* Sc5Te5Se (C2/m): r²SCAN crystal density 5.38 g/cm^3, E_hull (compound itself excluded from the hull) 58 meV/atom, cohesive energy 4.54 eV atom⁻¹, electronic DOS g(EF) 0.48 per eV per atom
* Ca4GeO6 (R-3c), (11-20) surface: r²SCAN E_surf 1.05 J m⁻²
* W2NiB2 (Immm): Eliashberg theory (on r2SCAN's linear response, with PBEsol's spin-orbit correction) Sommerfeld coefficient γ (r2SCAN, SOC-corrected where applicable) 3.43 mJ/(mol K²), superconducting transition temperature from anisotropic Eliashberg theory in r2SCAN, including any correction for spin-orbit coupling 0.0 K, r2SCAN e-ph coupling parameter λ (incl. SOC correction, if any) 0.23, isotropic Eliashberg Tc (r2SCAN, SOC-corrected where applicable) 0.0 K, λ⟨ω²⟩ 320.9 meV², ω_log (r2SCAN, with any SOC correction) 26.1 meV
* rock-salt LaSb (Fm-3m), (100) surface: r²SCAN electron work function 3.88 eV
* Mn4Ta2O9 (P-3c1): an independent-particle absorption spectrum (r2SCAN, shifted to HSE06's gap) computed offset of the absorption edge above Eg 0.06 eV, birefringence (λ = 589 nm) 0.096, 589 nm refractive index 2.17
* Cu2NiTeO6 (Ibca): r2SCAN+U ΔEf -1.06 eV atom⁻¹
* RhPt3Bi8(100) surface (P2/m): r2SCAN+rVV10 electron work function 4.45 eV
* TaTe3 (Cmcm): the Boltzmann equation for a metal (on r2SCAN's electron-phonon coupling, with PBEsol's spin-orbit correction) electronic mean free path ℓ at room temperature from r²SCAN, with any spin–orbit coupling correction included 4.8 nm, ρph(300 K) from r2SCAN with any SOC correction 65.18 μΩ cm, line resistivity at 8 nm linewidth and 300 K (square cross-section, r2SCAN with any spin-orbit coupling correction) 39.2 μΩ cm, Drude relaxation time at room temperature 9.2 fs, resistivity anisotropy ρ_max/ρ_min (r2SCAN, with any spin-orbit correction) 15.39, phonon-limited resistivity at room temperature along the most conductive direction (r2SCAN, with any spin-orbit correction) 30.75 μΩ cm
* Sc2CoGe2(001) surface (C2/m): r²SCAN electron work function 3.76 eV
* laurite (RuS2): r²SCAN crystal density 6.14 g/cm^3, E_hull (compound itself excluded from the hull) -417 meV/atom, cohesive energy 4.75 eV atom⁻¹ [experimental value: density = 6 g/cm³ (laurite, pyrite type), cohesive energy = 4.88 eV per atom]
* BaBAsO5 (P3121): r2SCAN, of the electrons alone, at long wavelengths optical birefringence 0.030, refraction index 1.716
* Sr3P4 (Fdd2): Boltzmann equation in r2SCAN+rVV10 Wigner coherence term as a fraction of the total lattice thermal conductivity at room temperature (r2SCAN, Boltzmann transport) 5.55 %, ratio of maximum to minimum directional lattice thermal conductivity at room temperature from the Boltzmann transport equation with the r2SCAN functional 1.30, smallest eigenvalue of the κL tensor at room temperature (r2SCAN-BTE) 2.32 W/mK, average relative linewidth ⟨Γ/ω⟩ at room temperature from the r2SCAN phonon Boltzmann equation 2.19 %, r2SCAN BTE lattice thermal conductivity at room temperature, averaged over x, y and z 2.70 W/mK
* Ti6Zn5In (Immm): Meep, on r2SCAN extinction ratio of the wire-grid polariser at a wavelength of 193 nm 20.5 dB, wire-grid transmittance T at λ = 193 nm 35 %
* TaSiAs (P4/nmm): PBEsol shear modulus 112 GPa, elastic modulus (E) 277 GPa
* MgNiIn4(310) surface (I4/mcm), non-spin-polarized: r2SCAN+rVV10 E_surf 0.84 J m⁻²
* Zr3GeO (Cmcm): r²SCAN net magnetic moment μ 0.00 Bohr magnetons per atom
* Nd3FeO6 (Cmc21): r2SCAN+U (remark: 4f moments left out) maximum local magnetic moment 3.74 Bohr magnetons, magnetisation μ0M 0.39 T, energy change from FM to the most stable non-FM ordering 1 meV per magnetic atom
* NaCuZrS3 (Cmcm): r²SCAN crystal density 3.87 g/cm^3, E_hull (compound itself excluded from the hull) -17 meV/atom, cohesive energy 4.67 eV atom⁻¹
* gamma''-NbNi3 (I4/mmm): r2SCAN, for the best-conducting or the mean polarisation (remark: above a zero of ε1 at 0.62 eV that is too damped to count) energy ħω_pl of the lowest plasma resonance (highest-conductivity or mean polarisation) 9.68 eV
* zinc-blende GaN (F-43m): HSE06 average volume per atom 11.4 Å3/atom [experimental value: GaN (P63mc): volume = 11.52 Å³/atom (diffraction)]
* HgCd2S3 (Cmc21): r2SCAN+rVV10 net magnetic moment μ 0.00 Bohr magnetons per atom
* TiMoTc2 (Fm-3m): r²SCAN ratio of the two largest principal plasma energies (smaller/larger) 1, solar-weighted absorptance of a planar surface 36 %, light transmittance τv of a layer of thickness 200 nm under daylight illumination 0.00 %, plasmonic figure of merit −ε′/ε″ at 555 nm 0.00, reflectivity at 555 nm 59 %, reflectance contrast between polarisations at 555 nm 0 points
* Zr4PbC3 (R-3m): r²SCAN transport spin polarization (negative if minority spins dominate) 0.00 %, minimum plasma frequency over all directions 3.08 eV, ħω_p (largest principal component) 4.51 eV, ρλ product 17.7 10⁻¹⁶ Ω m², resistivity–mean free path product along the most favorable axis 14.6 10⁻¹⁶ Ω m², resistivity–mean free path product along the least favorable axis 31.2 10⁻¹⁶ Ω m²
* CaSiTeO6 (P312): Boltzmann equation in r2SCAN Wigner coherence term as a fraction of the total lattice thermal conductivity at room temperature (r2SCAN, Boltzmann transport) 1.30 %, ratio of maximum to minimum directional lattice thermal conductivity at room temperature from the Boltzmann transport equation with the r2SCAN functional 2.82, smallest eigenvalue of the κL tensor at room temperature (r2SCAN-BTE) 6.17 W/mK, average relative linewidth ⟨Γ/ω⟩ at room temperature from the r2SCAN phonon Boltzmann equation 0.86 %, average lattice thermal conductivity at room temperature (r2SCAN) 13.6 W/mK
* Hf4ZrN6 (Cmcm): r²SCAN ΔEf -1.91 eV atom⁻¹
* Nd2Rh2Pd4B(111) surface (P4/mmm): r²SCAN E_surf 1.66 J m⁻²
* ilmenite-type ZnTiO3 (R-3): AMSET without the carriers' screening of phonons (r2SCAN's bands fitted to HSE06's, with spin-orbit coupling) electron mobility at 900 K (AMSET) 0.0 cm² V⁻¹ s⁻¹, (S²σ)_max (n-type, T = 900 K, AMSET) 4.2 μW/(cm K²), Seebeck coefficient calculated with AMSET at 900 K and an electron concentration of 10¹⁹ cm⁻³ -644 μV/K, ZT at optimal n-type doping (T = 900 K, assumed κL) 0.35, AMSET-calculated n-type mobility at 900 K along the axis with the second-highest mobility 1 cm² V⁻¹ s⁻¹, intrinsic electron–polar-phonon scattering rate at 900 K 742.5 per ps
* Zn2Ga2O5 (Cmcm): r²SCAN crystal density 5.55 g/cm^3, E_hull (compound itself excluded from the hull) 97 meV/atom, cohesive energy 4.37 eV atom⁻¹
* TaNb3 (Fm-3m): G₀W₀@r2SCAN excited-electron lifetime at 2 eV from one-shot GW 7.2 fs, λ_IMFP of electrons at an energy of 2 eV (G0W0) 4.7 nm, λ_IMFP of electrons at an energy of 5 eV (G0W0) 0.8 nm, quasihole lifetime at 2 eV from one-shot GW 3.1 fs, hole λ_inel (2 eV, G₀W₀) 1.3 nm
* YAu3 (Pmmn): r²SCAN shear modulus 28 GPa, elastic modulus (E) 78 GPa
* Ba11Cd8Bi14 (C2/m): r²SCAN net magnetic moment μ 0.00 Bohr magnetons per atom
* Sc6InS3 (P21/m): r²SCAN (remark: the magnetic order is undecided) net magnetic moment μ 0.00 Bohr magnetons per atom